Direct gap: calculated and measured

### ScN (Fm-3m)
| source | value | notes |
|---|---|---|
| rSCAN | 1.18 eV | calculated |
| r2SCAN | 1.30 eV | calculated |
| experiment | 2.1 eV | smallest direct gap, rock-salt |

### InS (Pnnm)
| source | value | notes |
|---|---|---|
| HSE06 | 2.55 eV | calculated |
| LDA | 1.58 eV | calculated |
| GW (G0W0@PBE) | 2.49 eV | calculated |
| mBJ | 2.43 eV | calculated |
| PBE | 1.70 eV | calculated |
| r2SCAN50 | 5.02 eV | calculated |
| GW (G0W0@r2SCAN) | 2.68 eV | calculated |
| PBEsol | 1.48 eV | calculated |
| experiment | 2.58 eV | smallest direct gap, orthorhombic, single crystal, 10 K, optical absorption |
| experiment | 2.45 eV | smallest direct gap, single crystal, 290 K, electroreflectance |

### hexagonal CrSi2
| source | value | notes |
|---|---|---|
| r2SCAN | 0.79 eV | calculated |
| GW (G0W0@PBE) | 0.68 eV | calculated |
| PBE | 0.53 eV | calculated |
| GW (G0W0@r2SCAN) | 0.75 eV | calculated |
| mBJ | 0.73 eV | calculated |
| HSE06 | 1.61 eV | calculated |
| PBE0-1/3 | 2.99 eV | calculated |
| HSE06+D3 | 1.67 eV | calculated |
| experiment | 0.67 eV | smallest direct gap, optical absorption |

### Cu3AsS4 (Pmn21)
| source | value | notes |
|---|---|---|
| HSE06 | 0.94 eV | calculated |
| PBEsol0 | 1.71 eV | calculated |
| HSEsol | 1.23 eV | calculated |
| QSGW with the vertex | 0.92 eV | calculated |
| HSE12s | 1.68 eV | calculated |
| r2SCAN | 0.16 eV | calculated |
| r2SCANh | 0.97 eV | calculated |
| HSE06+D3 | 1.40 eV | calculated |
| experiment | 1.44 eV | smallest direct gap, optical and photocurrent spectra |

### Na2Ta4O11 (R-3c)
| source | value | notes |
|---|---|---|
| PBE0 | 5.96 eV | calculated |
| LAK, on the r2SCAN structure | 4.34 eV | calculated |
| r2SCAN | 4.13 eV | calculated |
| HSE06 | 5.18 eV | calculated |
| B3LYP | 5.40 eV | calculated |
| PBEsol | 3.64 eV | calculated |
| rev-vdW-DF2 | 3.62 eV | calculated |
| PBE | 3.61 eV | calculated |
| experiment | 4.5 eV | smallest direct gap, powder, UV-vis diffuse reflectance |

### monoclinic TlGaS2 (C2/c)
| source | value | notes |
|---|---|---|
| r2SCAN+rVV10 | 2.00 eV | calculated |
| r2SCAN | 2.12 eV | calculated |
| HSE06 | 2.38 eV | calculated |
| HSEsol | 2.30 eV | calculated |
| experiment | 2.62 eV | smallest direct gap, monoclinic, single crystal, low temperature, exciton peak plus estimated exciton binding energy, exciton absorption |

### WS2 (R3m)
| source | value | notes |
|---|---|---|
| rSCAN | 2.04 eV | calculated |
| HSE06+D3 | 2.50 eV | calculated |
| LDA | 1.99 eV | calculated |
| PBE+D3(BJ) | 1.93 eV | calculated |
| GFN1-xTB (tight binding) | 2.16 eV | calculated |
| HSE06 | 2.42 eV | calculated |
| experiment | 2.06 eV | smallest direct gap, 3R, 77 K, A exciton transition energy, exciton binding not added |

### rock-salt AgCl
| source | value | notes |
|---|---|---|
| LDA | 2.98 eV | calculated |
| PBE | 2.91 eV | calculated |
| PBEsol-1/2, on the r2SCAN structure | 4.77 eV | calculated |
| DD-RSH-CAM with spin-orbit coupling, on the r2SCAN structure | 5.48 eV | calculated |
| DD-r2SCANH with spin-orbit coupling, on the r2SCAN structure | 5.37 eV | calculated |
| r2SCAN | 3.54 eV | calculated |
| PBEsol | 3.06 eV | calculated |
| HSE06 | 4.53 eV | calculated |
| experiment | 5.1 eV | smallest direct gap, roughly, at an unstated temperature, from the absorption edge |
| experiment | 5.15 eV | smallest direct gap, single crystal, direct transition at zone centre |

### In6Se7 (P21/m)
| source | value | notes |
|---|---|---|
| evGW0 from r2SCAN | 0.67 eV | calculated |
| HSE06 | 0.31 eV | calculated |
| HSEsol | 0.28 eV | calculated |
| r2SCAN | 0.17 eV | calculated |
| experiment | 0.81 eV | smallest direct gap, 20 K, microthermoreflectance |

### PbGa2S4 (Fddd)
| source | value | notes |
|---|---|---|
| HSE06 | 3.28 eV | calculated |
| r2SCAN | 2.84 eV | calculated |
| experiment | 2.91 eV | smallest direct gap, 300 K, optical absorption |

### MoTe2 (P63/mmc)
| source | value | notes |
|---|---|---|
| HSE06+D3 | 1.34 eV | calculated |
| experiment | 1.06 eV | smallest direct gap, spectroscopic ellipsometry |
| experiment | 1.06 eV | smallest direct gap, roughly, as the A exciton's energy, at an unstated temperature, by spectroscopic ellipsometry, on exfoliated multilayer flakes |
| experiment | 1.03 eV | smallest direct gap, room-temperature photoluminescence |

### In2S3 (I41/amd)
| source | value | notes |
|---|---|---|
| PBEsol+D3 | 1.15 eV | calculated |
| PBEsol | 1.14 eV | calculated |
| LDA | 1.05 eV | calculated |
| experiment | 2.03 eV | smallest direct gap, β, 300 K, optical |
| experiment | 2.0 eV | smallest direct gap, β, 300 K, optical |

### zinc-blende BeSe (F-43m)
| source | value | notes |
|---|---|---|
| HSE06+D3(BJ) | 5.53 eV | calculated |
| GW (G0W0@PBE) | 5.78 eV | calculated |
| r2SCAN | 5.02 eV | calculated |
| mBJ | 5.63 eV | calculated |
| PBEsol | 4.26 eV | calculated |
| PBE | 4.23 eV | calculated |
| PBE0 | 6.11 eV | calculated |
| GW (G0W0@HSE06) | 6.11 eV | calculated |
| experiment | 5.5 eV | smallest direct gap, zincblende, direct gap at zone centre |

### 3R β-In2Se3
| source | value | notes |
|---|---|---|
| HSE06 | 1.00 eV | calculated |
| r2SCAN | 0.70 eV | calculated |
| r2SCAN+rVV10 | 0.69 eV | calculated |
| TASK | 1.19 eV | calculated |
| HSE06+D3(BJ) | 1.03 eV | calculated |
| r2SCAN+D3(BJ) | 0.70 eV | calculated |
| PBE | 0.54 eV | calculated |
| experiment | 1.16 eV | smallest direct gap, β, in the basal plane, 300 K, optical absorption |

### cubic BaF2 (Fm-3m)
| source | value | notes |
|---|---|---|
| PBE0 | 9.62 eV | calculated |
| r2SCAN | 7.45 eV | calculated |
| GW (G0W0@PBE) | 9.60 eV | calculated |
| GW (G0W0@LDA) | 10.11 eV | calculated |
| HSE06 | 8.87 eV | calculated |
| GW (G0W0@PBEsol) | 9.85 eV | calculated |
| GW (G0W0@r2SCAN) | 9.95 eV | calculated |
| LDA | 6.71 eV | calculated |
| experiment | 11.0 eV | smallest direct gap, far-UV reflectance |

### brannerite-type ZnV2O6 (C2/m)
| source | value | notes |
|---|---|---|
| r2SCAN | 2.65 eV | calculated |
| PBE | 2.24 eV | calculated |
| mBJ | 2.71 eV | calculated |
| HSE06 | 3.82 eV | calculated |
| GW (G0W0@PBEsol) | 3.92 eV | calculated |
| PBEsol+U | 2.47 eV | calculated |
| GW (G0W0@r2SCAN) | 4.07 eV | calculated |
| rSCAN | 2.49 eV | calculated |
| experiment | 2.6 eV | smallest direct gap, powder, diffuse reflectance |